At the r2SCAN+D3(BJ) level, Cu3As (tricopper arsenide) in Pm-3m shows a volume of 22.9 Å³ per atom. As measured, Cu3As (P-3c1) has a volume of 13.48 Å³/atom (diffraction). At the r2SCAN+D3(BJ)-ATM level, ZrSn5Ga2O2 in Amm2 (remark: doubtful) shows a density of states within about 0.2 eV of the Fermi level of 0.311 states/eV per atom.